Simulation summary

Task: estimate the revTPSS result for rhombohedral TiZrN2 (R-3m, No. 166).
Answer: density of states within about 0.2 eV of the Fermi level 0.381 states/eV per atom and mean Fermi velocity 6.998 10⁵ m/s

Q: What does GGA-PBEsol give for Hf2WTiO8 (Cmm2)?
A: The longest distance from Hf to its first shell of neighbours is 2.099 Å.

Q: What does r²SCAN give for trigonal ZnHgS2 (P3m1, No. 156)?
A: The theoretical smallest direct gap is 0.932 eV.

Q: What does GGA-PBE give for tetragonal ZrHfPb2O6 (I4mm, No. 107)?
A: The mean electron mass is 0.32 electron masses.

Task: estimate the PET-OMat-S (machine-learned potential) result for orthorhombic Al2ScLaO6 (Imm2, No. 44) (+1.5% [001] uniaxial strain, lateral dimensions fixed).
Answer: energy relative to the unstrained cell 2.762 meV/atom and uniaxial stress, positive in tension 5.470 GPa

Task: estimate the GGA-PBEsol result for monoclinic Mo2LiNaO4 (C2/m, No. 12) (biaxial ε∥ = +1.6%, (100) plane).
Answer: longest distance from O to its first shell of neighbours 2.417 Å and strain normal to the (100) plane -0.928 %

Task: estimate the PBE+D3(BJ) result for LaTe3 (Cmcm) (+1% uniaxial strain along [010]).
Answer: density of states within about 0.2 eV of the Fermi level 0.238 states/eV per atom, energy relative to the unstrained cell 0.471 meV/atom and uniaxial stress, positive in tension 0.523 GPa

Q: What does GGA-PBEsol give for bcc elemental ruthenium?
A: The density of states within about 0.2 eV of the Fermi level is 1.897 states/eV per atom and the mean Fermi velocity is 3.772 10⁵ m/s.

Q: What does PW91 give for VCr2AlO6 (R3) (+1% biaxial strain in the (0001) plane) (remark: not the ground state)?
A: The net moment is 0.80 μB per atom.

Task: estimate the rev-vdW-DF2 result for WSn2S6 (P-3m1).
Answer: volume 21.2 Å³ per atom

Task: estimate the GGA-PBEsol result for monoclinic PtVTe4 (P2/m, No. 10) (ε_biax = +2.4% in the (001) plane, all other strains zero).
Answer: mean distance to the nearest neighbour 2.701 Å, shortest distance from V to its first shell of neighbours 2.693 Å and longest distance from V to its first shell of neighbours 2.733 Å

Task: estimate the HSE result for cubic dilithium oxide (Li2O) (Pn-3m, No. 224).
Answer: theoretical smallest direct gap 4.655 eV

Q: What does GGA-PBEsol give for triclinic nickel tantalate (NiTa2O6) (P-1, No. 2) (biaxial ε∥ = +1%, (001) plane)?
A: The volume is 12.3 Å³ per atom.
In experiments on unstrained NiTa2O6 (P42/mnm), the volume is 11.33 Å³/atom (diffraction).

Q: What does PET-OMat-S (machine-learned potential) give for tetragonal WTiHf4Si2O16 (P-4m2, No. 115) (remark: without LO-TO splitting)?
A: The top optical phonon is 979 cm⁻¹.

Task: estimate the PET-OMAD-S+D3(BJ) (machine-learned potential) result for chalcopyrite magnesium silicon nitride (+2% axial strain in the [110] direction).
Answer: volume 10.4 Å³ per atom

Q: What does r²SCAN give for trigonal In3ScN4 (P3m1, No. 156)?
A: The theoretical smallest direct gap is 0.897 eV.

Task: estimate the HSE06@PBE result for monoclinic B4N3P (Cm, No. 8).
Answer: theoretical smallest direct gap 2.944 eV

Q: What does GGA-PBE give for monoclinic Ga4SeS3 (Pm, No. 6) (remark: doubtful: it relaxed to a cell whose proportions differ from the given one's by over 8%)?
A: The volume is 25.0 Å³ per atom.

Task: estimate the r²SCAN result for orthorhombic NbW2TiC4 (Pmm2, No. 25) (P = 5 GPa).
Answer: volume 10.7 Å³ per atom

Task: estimate the GGA-PBEsol result for 4H-elemental silicon (P63/mmc, No. 194).
Answer: elastic Debye temperature 621.0 K
As measured, Si (phase not stated) has a Debye temperature of 645 K (listed as high-temperature value).

Q: What does PBE+D3(BJ) give for rhombohedral In2PBr (R3m, No. 160)?
A: The lowest optical phonon at the zone centre (negative if imaginary) is 19.90 cm⁻¹.

Q: What does r²SCAN+D3(BJ) give for Cd2InGa3O8 (R-3m) (remark: doubtful)?
A: The hole mass (harmonic mean over directions) is 2.396 m_e.

Task: estimate the HSE06@PBE result for Sb2SeTe2 (R3m).
Answer: theoretical band gap 0.23 eV
In experiments on Sb2SeTe2 (alloy, R-3m), the band gap is 0.24 eV (300 K, infrared transmission).

Task: estimate the GGA-PBE result for hexagonal TiSiC2 (P63mc, No. 186).
Answer: theoretical smallest direct gap 1.029 eV